Computed values

| Compound | Symmetry | observed | Functional | Volume [Å³/atom] |
|---|---|---|---|---|
| Rb5GaAs2 | R-3m | - | r2SCAN+rVV10 | 57.1 |
| C₄H₈N₂NiO₆ | P2₁/c, No. 14 | volume = 10.49 Å³/atom (233 K, diffraction) | r2SCAN+U+rVV10 | 10.1 |